We ran optB88-vdW on HfZrSiO6 [P2, no. 3] (0.5 GPa) and found that its average electron effective mass is 0.60 m_0.
When ordered Hf0.25Ti0.75O2 [Cmmm, no. 65] (ε_biax = -0.5% in the (001) plane) is calculated with HSE06 hybrid DFT, the calculated direct band gap is 3.687 eV.
When NbGa3 [I4/mmm] (at 5 GPa) is calculated with DFT (PBEsol), the volume is 14.9 A^3/atom. Experimentally, NbGa3 (I4/mmm) at ambient pressure has a volume of 15.65 Å³/atom (293 K, diffraction).
When CuAu-type IrNb is calculated with r2SCAN meta-GGA, the near-Fermi-level density of states (DOS, window half-width ≈ 0.2 eV) is 0.768 states/eV per atom and the mean magnitude of the group velocity on the Fermi surface is 6.462 10⁵ m/s.
We ran HSE06@PBE on a sheet of HgGeCl6 and found that its CBM depth below vacuum is 4.63 eV.
We ran AM05 on GeNi2O4 [I-42m, no. 121] (keeping the GeCu2O4 lattice) (remark: doubtful) and found that its near-Fermi-level density of states (DOS, window half-width ≈ 0.2 eV) is 0.645 states/eV per atom and its near-EF spin polarization is -18.59 %.
When AuGaS2 [P4/nmm] (on the lattice of AuGaSe2) is calculated with DFT (PBE), the calculated band gap Eg is 0.00 eV.
When Tl2Mn2O5 [Cmc2_1, no. 36] is calculated with r2SCAN meta-GGA, the calculated lowest unoccupied minus highest occupied band energy on the Brillouin-zone sampling grid (can exceed the band gap, 0 if smaller than 0.1 eV) is 0.00 eV.
When ScSbSeTe2 [R3m] (-3% biaxial strain in the (0001) plane, other dimensions held) is calculated with vdW-DF-cx, the calculated band gap Eg is 0.00 eV.
We ran DFT (PBEsol) on Pt3PdTi4Ge4 [P-43m, no. 215] and found that its calculated direct band gap is 0.872 eV.
When nickel diarsenide (NiAs2) [Fm-3m, no. 225] (uniaxially strained by +1.5% along [110], zero transverse strain) is calculated with DFT-LDA, the calculated band gap Eg is 0.00 eV. Experiment gives unstrained NiAs2 (β, rammelsbergite, marcasite type, Pnnm) a band gap of 0.05 eV (ceramic, thermal gap, approximate, from data at 400-500 K, resistivity vs temperature).
When monoclinic magnesium tungstate (-3% biaxial strain parallel to (010), zero out-of-plane strain) is calculated with r2SCAN meta-GGA, the strain energy is 26.01 meV per atom and the average in-plane normal stress (+ tensile, − compressive) is -13.02 GPa.
When Cs2PtI6 [Fm-3m] (+2.4% biaxial strain in the (111) plane, other dimensions held) is calculated with DFT (PBEsol), the average electron effective mass is 0.37 m_0.
When Ti2PbCaO6 [P4/mmm, no. 123] is calculated with DFT (PBE), the crystallographic density Dx is 6.018 g/cm^3, the average nearest-neighbour interatomic distance is 2.112 Å, the a is 3.925 Å, the cell parameter along the c axis is 7.863 Å and the average nearest-neighbor distance at the 12-coordinate Ca site is 2.736 Å.
We ran DFT (PBEsol) on Rb4GeS4 [P-43m, no. 215] (ε_biax = -3% in the (001) plane) and found that its crystallographic density Dx is 3.331 g/cm^3, its average nearest-neighbour interatomic distance is 2.679 Å, its shortest Ge–neighbor distance in the first coordination shell is 2.238 Å, its longest Ge–neighbour distance in the first coordination sphere is 2.238 Å and its lattice strain Δd/d0 of the (001) planes is 1.753 %.
We ran DFT (PBE) on α-Si3N4 [P31c] (-0.5% biaxial strain in the (0001) plane) and found that its average electron effective mass is 0.71 m_0. As measured, Si3N4 (amorphous) has an electron mass of 0.5 m_e (film, approximate value).
We ran PBEsol+D3 on ordered Mg0.5Zn0.5Cu3 [P4/mmm, no. 123] (ε_biax = -0.8% in the (110) plane) and found that its near-Fermi-level density of states (DOS, window half-width ≈ 0.2 eV) is 0.293 states/eV per atom.
When B2 AlNi [Pm-3m] is calculated with r2SCAN meta-GGA, the near-Fermi-level density of states (DOS, window half-width ≈ 0.2 eV) is 0.404 states/eV per atom and the mean magnitude of the group velocity on the Fermi surface is 7.499 10⁵ m/s.
When Ca2Mg4AsBi3 [Cm, no. 8] is calculated with MACE-MPA-0 (machine-learned potential), the Voigt–Reuss–Hill shear modulus is 22.01 GPa and the E_VRH is 55.24 GPa.
We ran PET-OMAD-S (machine-learned potential) on fluorite-type SiO2 [Fm-3m] and found that its E − E(P41212) is 1126 meV per atom.
When Sn2S3O12 [R-3] is calculated with rev-vdW-DF2, the average electron effective mass is 1.68 m_0.
When BiCuCoSn [P3m1] is calculated with DFT (PBEsol), the lowest zone-center optical phonon frequency (negative if imaginary) is 114.5 1/cm.
We ran HSE03 on a sheet of SnZrSSe3 (uniaxial ε = +3.6% along the shortest lattice translation) and found that its CBM depth below vacuum is 6.33 eV.
We ran DFT (PBEsol) on δ′-niobium nitride [P6_3/mmc, no. 194] and found that its ρλ figure of merit for basal-plane transport is 24.44 10⁻¹⁶ Ω m² and its ρ0 × λ (∥ c) is 16.72 10⁻¹⁶ Ω m².